Simulation summary

Q: What does revPBE give for O8 Si3 Sn1 (#160)?
A: The CBM effective mass is 1.20 m_0.

Task: estimate the PBE result for K1 La2 Rb1 S4 (#12).
Answer: volume 30.4 Å^3/atom

Q: What does PBE+D3(BJ) give for Mg2ZnCl6 (C2/m) (+2% biaxial strain in the (001) plane)?
A: The frequency of the lowest Γ-point optical mode (negative values denote imaginary frequencies) is 79.92 1/cm, the mean high-frequency relative permittivity is 3.071 and the direction-averaged n(0) is 1.752.

Q: What does PBE+D3(BJ) give for S1 Se1 Zn2 (#166)?
A: The average DOS within approximately ±0.2 eV of the Fermi level is 0.190 states/eV per atom.

Task: estimate the GLLB-SC result for S4 Si1 Sn1 (#82).
Answer: CBM effective mass 0.50 m_0

Task: estimate the PW91 result for 3C-SiC (#216) (+1% (001) biaxial strain, out-of-plane dimension fixed).
Answer: elastic strain energy 3.102 meV/atom and mean in-plane normal stress in the tension-positive convention 4.922 GPa

Task: estimate the CHGNet 0.3.0+D3(BJ) (machine-learned potential) result for Sr2PbSnO6 (C2/m) (+4.5% biaxial strain in the (001) plane, other dimensions held).
Answer: elastic strain energy 38.47 meV/atom and mean in-plane normal stress in the tension-positive convention 8.690 GPa

Task: estimate the rigid-ion Morse (force field) result for GeSi3O8 (Pmmm) (-1.5% uniaxial strain along [001]).
Answer: elastic strain energy 2.781 meV/atom and stress along the uniaxial loading direction (positive for tension) -7.031 GPa

Task: estimate the PBEsol result for sigma-Ni2P2O7 (P21/c) (+2% biaxial strain in the (001) plane) (remark: not the ground state).
Answer: a-axis lattice constant 4.539 angstrom, lattice parameter b 10.02 angstrom, lattice constant c 5.077 angstrom, crystallographic density D<sub>x</sub> 4.226 g cm⁻³, nearest-neighbor distance averaged over all atoms 1.624 angstrom and shortest bond length from O to its first coordination sphere 1.535 angstrom
Experimentally, Ni2P2O7 (P21/c) has a = 4.475, c = 5.212 Å (diffraction, on the paper's own axes). Experimentally, unstrained Ni2P2O7 (β, C2/m) has a density of 4.1698 g/cm³ (single crystal, 853 K, X-ray density, high-temperature Weissenberg X-ray).

Task: estimate the PW91 result for a two-dimensional (2D) nanosheet of S3 Se1 W2 (ε<sub>xx</sub> = +1.5%, other strain components zero, x ∥ shortest lattice vector) (remark: doubtful).
Answer: VBM depth below vacuum 5.44 eV

Q: What does PBEsol give for Ba3 O9 Ru2 Sn1 (#65) (remark: doubtful: it includes the strain energy of another functional's geometry)?
A: The E<sub>form</sub> is -2.05 eV atom⁻¹.

Q: What does LDA give for Al1 Cu1 Pt2 (#123)?
A: The a-axis lattice constant is 3.910 angstrom, the lattice constant c is 3.469 angstrom, the crystallographic density D<sub>x</sub> is 15.05 g cm⁻³, the nearest-neighbor distance averaged over all atoms is 2.614 angstrom, the shortest bond length from Al to its first coordination sphere is 2.614 angstrom and the longest Al bond length in the first coordination shell is 2.765 angstrom.

Task: estimate the MACE-MPA-0 (machine-learned potential) result for C2 Ta1 V1 (#174) (biaxially strained by -1.2% in the (11-20) plane).
Answer: elastic strain energy 2.619 meV/atom and mean in-plane normal stress in the tension-positive convention -3.237 GPa

Task: estimate the PBEsol result for Co2Ni3Si10 (R-3m) (-1.6% biaxial strain in the (0001) plane).
Answer: average DOS within approximately ±0.4 eV of the Fermi level 0.207 states/eV per atom, elastic strain energy 7.464 meV/atom and mean in-plane normal stress in the tension-positive convention -6.084 GPa

Q: What does PBE give for LaBiAl2O6 (Imm2)?
A: The CBM effective mass is 0.37 m_0.

Q: What does PBE give for Hf2 N4 Ti1 Zr1 (#8) (remark: doubtful: it includes the strain energy of another functional's geometry)?
A: The E<sub>form</sub> is -1.68 eV atom⁻¹.

Q: What does PBE give for body-centered tetragonal In (biaxially strained by +1.2% in the (001) plane)?
A: The volume is 27.7 Å^3/atom.
As measured, unstrained In (I4/mmm) has a volume of 26.02 Å³/atom (diffraction).

Q: What does PET-OMat-S (machine-learned potential) give for Nb2Cu (P4/mmm) (on the lattice of Ga2Cu)?
A: The shear modulus (VRH average) is 37.29 GPa, the polycrystalline Young's modulus (Hill) is 105.4 GPa, the elastic constant C<sub>11</sub> is 262.4 GPa, the elastic constant C<sub>12</sub> is 153.5 GPa, the elastic constant C<sub>13</sub> is 186.9 GPa and the elastic constant C<sub>33</sub> is 229.1 GPa.

Task: estimate the LDA result for HfV2O6 (C222) (spins ferromagnetic) (remark: doubtful: it includes the strain energy of another functional's geometry).
Answer: E<sub>form</sub> -2.77 eV atom⁻¹

Q: What does PBE give for Mg4 S2 Se1 Te1 (#156) (remark: doubtful: it includes the strain energy of another functional's geometry)?
A: The E<sub>form</sub> is -1.18 eV atom⁻¹.

Task: estimate the PET-OMat-S (machine-learned potential) result for Cd1 Se1 Sn1 Te1 (#99).
Answer: E<sub>form</sub> -0.37 eV atom⁻¹

Q: What does PBEsol give for Hf3 N8 V5 (#25)?
A: The average DOS within approximately ±0.4 eV of the Fermi level is 0.471 states/eV per atom.

Task: estimate the PBEsol result for Mg6 O5 S1 (#10) (-2.25% [010] uniaxial strain).
Answer: elastic strain energy 4.400 meV/atom and stress along the uniaxial loading direction (positive for tension) -5.728 GPa

Q: What does PBE+D3(BJ) give for In2Ga6Se5S3 (P3m1)?
A: The E<sub>form</sub> is -0.57 eV atom⁻¹.